DFT results

scandium monosulphide (ScS) (P6_3/mmc), (10-10) surface, 6.1 Å thick layer / SCAN+rVV10 / calculated band gap: 0.0 eV [observed: bulk ScS (Fm-3m): band gap = 0 eV (metallic, no gap)]
B4CO4 (I-4), (110) surface, 16.1 Å film / HISS / calculated band gap: 6.6 eV
Fe2Ge, (110) film, approximately 11 Å thick, with Mn on the outermost Fe sites / HISS / calculated band gap: 0.0 eV
AuBr3K (C2/m), (100) surface, 10.8 Å thick layer / HISS / calculated band gap: 1.4 eV
AuTa4, (001) film, ~11 Å slab cut parallel to {110} of the cubic parent structure, with Nb occupying the outermost Ta sites / BLYP / calculated band gap: 0.0 eV
K2PbSeTe (P2_1/m), (010) surface, 13.5 Å thick layer / TASK / calculated band gap: 2.0 eV
O2SnZn (Pm), (010) surface, 11.9 Å thick layer / PBEsol / calculated band gap: 1.0 eV
CoNi5 (P4/mmm), (110) surface, 5.2 Å film / HSE06 / calculated band gap: 0.0 eV
BaCuGeSr (R3m) / PBEsol / calculated band gap: 0.0 eV
ordered Mg0.5Hg0.5Se (Pna2_1), (100) surface, 7.4 Å thick layer / HSE06 / calculated band gap: 2.3 eV
BIn2Sb3 (I-4m2), (100) surface, 4.2 Å thick layer / HSE06 / calculated band gap: 0.6 eV
RhTi2 (I4/mmm), (001) surface, 19.4 Å thick layer / HSE06 / calculated band gap: 0.0 eV [observed: bulk RhTi2 (phase not stated): band gap = 0 eV (a metal, no gap)]